Calculated properties

Calculations on SrCa3Mg6Ga2 [R3m] with SCAN yield an average DOS within approximately ±0.4 eV of the Fermi level of 0.600 states/eV per atom.
Calculations on YSc₃P₄ [Pm3̄m] with PET-OMAD-S (machine-learned potential) yield a formation energy of -1.5 eV atom⁻¹.
With r2SCAN, we obtain for BaSr3Mg2As4 [Cm] (-0.75% uniaxial strain along [001]) (remark: without LO-TO splitting) a highest Γ-point phonon frequency of 275 cm^-1.
With AM05, we obtain for BaSr₃Pd [Pm3̄m] (remark: doubtful) an average DOS within approximately ±0.2 eV of the Fermi level of 0.524 states/eV per atom.
With HSE06, we obtain for ordered CdS₀.₂₅Te₀.₂₅Se₀.₅ [Pc] an average distance from Se to its 4 nearest neighbors of 2.667 Å and an average distance from Te to its 4 nearest neighbors of 2.821 Å.
With PET-OMAD-S+D3(BJ) (machine-learned potential), we obtain for CsKTeBr₄I₂ [I4̄m2] a formation energy of -1.3 eV atom⁻¹.
With HSE06, we obtain for Cs₂CoS₂F [P3̄m1] a bulk modulus B0 of 53 GPa.
Calculations on ScNiAs [F4̄3m] with PBEsol (remark: doubtful) yield a static k value of 21.
Calculations on FeSb₂ (iron diantimonide) [I4/mcm] with PBEsol+DMFT yield a maximum dynamically screened moment of a d shell in the paramagnetic state of 1.885 μB, a maximum short-time (τ = 0) d-shell moment of 2.359 μB and a quasiparticle mass enhancement 1/Z of 4.571.
With r2SCAN, we obtain for ScPtCo4 [F-43m] a formation energy of -0.3 eV atom⁻¹.
Calculations on RhCuAl₂ [Fm3̄m] with HSE06 yield an average DOS within approximately ±0.2 eV of the Fermi level of 0.281 states/eV per atom, a mean carrier speed at the Fermi energy of 10.57 10⁵ m/s, a shear modulus (VRH average) of 59.01 GPa, an aggregate Young's modulus Y (VRH) of 158.3 GPa, an elastic modulus C11 of 199.6 GPa and an elastic modulus C12 of 150.2 GPa.
Calculations on HfAg₅ [P4/mmm] with SCAN (remark: doubtful: it includes the strain energy of another functional's geometry) yield a formation energy of 0.0 eV atom⁻¹.
With r2SCAN, we obtain for KGeO₃ [P4mm] a formation energy of -1.4 eV atom⁻¹.
With HSE06, we obtain for MAX-phase V₂CGe ([11̄00]–[112̄0] shear strain: +3.38%) an average DOS within approximately ±0.2 eV of the Fermi level of 0.403 states/eV per atom.
Calculations on FeCo₂Ga [Fm3̄m] (+0.8% isotropic strain within the (001) plane) with PBEsol yield a min. optical phonon freq. at Γ (imag. as negative) of 214.7 cm^-1.
Calculations on Nb₃Mo₂Ru [P4/mmm] with PBEsol yield an average DOS within approximately ±0.4 eV of the Fermi level of 0.642 states/eV per atom and a highest phonon frequency at q = 0 for the cell used in the calculation of 257.4 cm^-1.
Calculations on NbNi [P2₁/m] with LDA yield a V/N of 13 Å3/atom.
With r2SCAN, we obtain for HfAuAl [P6̄m2] a V/N of 18 Å3/atom.
Calculations on TiMo2SiC4 [P3m1] with PBEsol yield an average DOS within approximately ±0.2 eV of the Fermi level of 0.541 states/eV per atom.
With OFR2, we obtain for Y₆Ge₃Se₂S [C2/m] (+1.5% isotropic strain within the (001) plane) a V/N of 24 Å3/atom.
With PBEsol, we obtain for VRuSi [P6₃/mmc] a V/N of 13 Å3/atom.
Calculations on 4H-Ag [P63/mmc] (+2% biaxial strain in the (0001) plane) with r2SCAN yield a V/N of 18 Å3/atom. In the lab, unstrained Ag (P63/mmc) shows a volume of 18.04 Å³/atom (diffraction).
Calculations on CuAgB2S4 [I-4] (+1.2% biaxial strain in the (100) plane) with r2SCAN yield a V/N of 15 Å3/atom.
Calculations on Y₃Au₂Ga [P4/mmm] (+0.75% strain applied along the [100] axis) with r2SCAN+SOC yield an average DOS within approximately ±0.2 eV of the Fermi level of 0.524 states/eV per atom, a strain energy of 0.385 meV/atom and a uniaxial stress (+ tensile, − compressive) of 0.528 GPa.
With HSE06, we obtain for rutile-type zirconia (+1% isotropic strain within the (001) plane) a computed smallest direct gap of 5.140 eV. Measurements on unstrained ZrO2 (monoclinic, P21/c) find a smallest direct gap of 5.3 eV (electron energy loss spectroscopy).
Calculations on ordered Cd₀.₂Zn₀.₈S₀.₂Se₀.₈ [R3m] with PBEsol yield a bulk modulus B0 of 63 GPa.
With HISS, we obtain for α-tantalum hemicarbide a V/N of 14 Å3/atom. As measured, it has a volume of 13.77 Å³/atom (293 K, diffraction).
Calculations on B2 NiMn (ε = +4.5% along [111], all other strain components zero) with MEAM (force field) yield a strain energy of 18.11 meV/atom and a uniaxial stress (+ tensile, − compressive) of 10.40 GPa.
With r2SCAN+rVV10, we obtain for Ga2Se2Te [R-3m] a V/N of 24 Å3/atom. Experiment gives Ga2Se2Te (I41md) a volume of 28.26 Å³/atom (diffraction).
With r2SCAN, we obtain for Ba₃As₂P₄N₈O₆ [P1̄] (-2.4% strain applied along the [001] axis) a computed band gap of 4.3 eV.
With r2SCAN, we obtain for PtB (platinum monoboride) [Cmcm] (using the NiB cell parameters) a min. optical phonon freq. at Γ (imag. as negative) of 192.6 cm^-1.
Calculations on Ba₃Mg₃Pd₃Zn₂Cd [Cm] with PBEsol yield a formation energy of -0.4 eV atom⁻¹.